Calculated properties

Formula & Space group & Method & Result & lab value \\
\hline
SrB4O7 & Pmn21 & a calculation of effective masses (r²SCAN on HSE06's structure, without spin-orbit coupling) & splitting between the top two valence bands at the VBM 0.10 eV & - \\
Li2MgPb & Fm-3m & DFT-PBEsol & mean atomic volume 19.1 Å3/atom & volume = 19.49 Å³/atom (diffraction) \\
La$_{5}$Te$_{4}$I & R$\bar{3}$m, no. 166 & DFT-r2SCAN & mean atomic volume 34.2 Å3/atom & - \\
Ca$_{7}$Zn$_{24}$PdO$_{32}$ & P1, no. 1 & B3LYP & E$_{f}$ -1.88 eV atom⁻¹ & - \\